Calculated properties

According to r2SCAN+D3(BJ)-ATM, the (11-20) surface of SnGe3 (R3m) (8.5 Å film, hydrogen-capped) has an electron affinity of 3.7 eV.
At the revPBE level, MgCdZnTe₃(101̄0) (P6₃mc) (11.6 Å slab) shows an electron affinity of 3.5 eV.
According to hybrid DFT (HSE06), a freestanding sheet of In₂TeS has an electron affinity of 4.1 eV.
At the hybrid DFT (HSE06) level, SiGe(1 0 0) (Pnma) (film thickness: 19.6 Å, termination: H) shows an electron affinity of 3.6 eV.
According to optB88-vdW, a freestanding sheet of BN (Fmm2) (2-layer stack) has an electron affinity of 1.9 eV. As measured, BN (cubic, F-43m) has an electron affinity of -0.3 eV.
At the DFT-PBE level, InGaSb₂(112̄0) (P3m1) (9.1 Å slab) shows an electron affinity of 3.8 eV.
At the r2SCAN+rVV10 level, a freestanding sheet of hexagonal MoTe₂ (3-layer stack) shows an electron affinity of 4.0 eV. As measured, MoTe2 (P63/mmc) has an electron affinity of 4.14 eV (film, 5.6 nm, UPS valence edge combined with the Tauc gap).
According to DFT-PBE, wurtzite BeO(101̄0) (P6₃mc) (7.0 Å slab) has an electron affinity of 1.4 eV. As measured, BeO (P63mc) has an electron affinity of 1.5 eV.
At the PBE+D3 level, a (101̄0)-oriented film of ZnTe (approx. thickness 11 Å, Se instead of the outermost Te) shows an electron affinity of 3.6 eV.
According to DFT (LDA), zinc blende AlAs(1 1 0) (F4̄3m) (8.0 Å slab) has an electron affinity of 4.5 eV. As measured, AlAs (F-43m) has an electron affinity of 3.5 eV (300 K).
At the PBE+D3(BJ) level, the (110) surface of stishovite (SiO2) (P42/mnm) (8.8 Å film) shows an electron affinity of 4.0 eV. In experiments on SiO2 (phase not stated), the electron affinity is 0.9 eV.
At the rSCAN level, a sheet of ScGe2SbSe5 (remark: doubtful) shows an electron affinity of 4.1 eV.